According to PET-OMat-S (machine-learned potential), In3AlP3Sb (#160) (+1.12% [0001]/[11-20] shear strain) (remark: without LO-TO splitting) has a highest zone-center phonon frequency of 337 cm-1.
According to HSE06 hybrid DFT, ZnS (P3m1) (remark: without LO-TO splitting) has a highest zone-center phonon frequency of 344 cm-1. In the lab, ZnS (F-43m) shows a highest zone-centre phonon of 277 cm⁻¹ (Raman scattering at room temperature).
According to r²SCAN+D3(BJ), SrOBr (C2/m) (at 6 GPa) (remark: without LO-TO splitting) has a highest zone-center phonon frequency of 837 cm-1.
According to r²SCAN+D3(BJ), alpha-PtO2 (#186) (ε_biax = -2% in the (0001) plane) (remark: without LO-TO splitting) has a highest zone-center phonon frequency of 620 cm-1. Experimentally, unstrained PtO2 (α, P-3m1) has a highest zone-centre phonon of 560 cm⁻¹ (Eg, highest of Raman-active modes only, Raman scattering).
At the r2SCAN meta-GGA level, Ag2PtF6 (#148) (+2.25% [1-100]/[0001] shear strain) (remark: without LO-TO splitting) shows a highest zone-center phonon frequency of 573 cm-1.
According to HSE06+D3, AuC2N3 (Cmcm) (-1.2% biaxial strain in the (001) plane) (remark: without LO-TO splitting) has a highest zone-center phonon frequency of 2525 cm-1.
At the PET-OMAD-S (machine-learned potential) level, SrPdSb (P63/mmc) (remark: without LO-TO splitting) shows a highest zone-center phonon frequency of 204 cm-1.
According to PET-OMat-S (machine-learned potential), Mg2YSnN (#123) (remark: without LO-TO splitting) has a highest zone-center phonon frequency of 384 cm-1.
According to PET-OMat-S (machine-learned potential), Na2MgZnAs2 (#115) (remark: without LO-TO splitting) has a highest zone-center phonon frequency of 271 cm-1.
According to HSE06 hybrid DFT, LaSi3 (#59) (remark: without LO-TO splitting) has a highest zone-center phonon frequency of 317 cm-1.
According to DFT (PBEsol), CaZnO2 (#115) (remark: without LO-TO splitting) has a highest zone-center phonon frequency of 477 cm-1.
According to DFT (PBEsol), Li2CdSnS4 (#121) (ε_biax = -3% in the (001) plane) (remark: without LO-TO splitting) has a highest zone-center phonon frequency of 383 cm-1.
At the DFT (PBEsol) level, TlSbF6 (#12) (ε_biax = -0.5% in the (001) plane) (remark: without LO-TO splitting) shows a highest zone-center phonon frequency of 613 cm-1.
According to r2SCAN meta-GGA, BaRh2Sn2 (#139) (remark: without LO-TO splitting) has a highest zone-center phonon frequency of 219 cm-1.
According to DFT-LDA, CrB-type ScSi (remark: without LO-TO splitting) has a highest zone-center phonon frequency of 401 cm-1.
According to HSE12s, Cu2NbAs2 (#164) (remark: without LO-TO splitting) has a highest zone-center phonon frequency of 238 cm-1.
At the r2SCAN meta-GGA level, Cs2ThAu2Te4 (#12) (remark: without LO-TO splitting) shows a highest zone-center phonon frequency of 151 cm-1.
At the HSE06+D3 level, AuC4N3 (#46) (remark: without LO-TO splitting) shows a highest zone-center phonon frequency of 2387 cm-1.
At the DFT (PBEsol) level, SnGeSeTe (#6) (remark: without LO-TO splitting) shows a highest zone-center phonon frequency of 166 cm-1.
According to DFT (PBEsol), AcAg2BSe3S (#1) (remark: without LO-TO splitting) has a highest zone-center phonon frequency of 643 cm-1.
At the r2SCAN meta-GGA level, NaLaVO4 (#129) (-1.5% uniaxial deformation along [001]) (remark: not the ground state; without LO-TO splitting) shows a highest zone-center phonon frequency of 967 cm-1.
According to r2SCAN meta-GGA, CuAuSn (#139) ([110] axis strained by +4.5%, remaining dimensions unchanged) (remark: without LO-TO splitting) has a highest zone-center phonon frequency of 162 cm-1.
At the DFT (PBEsol) level, Sr2Ru4Ge2AsP (Amm2) (remark: without LO-TO splitting) shows a highest zone-center phonon frequency of 383 cm-1.
According to HSE06 hybrid DFT, Ag2CdGeS4 (#121) (-1% uniaxial deformation along [100]) (remark: without LO-TO splitting) has a highest zone-center phonon frequency of 382 cm-1.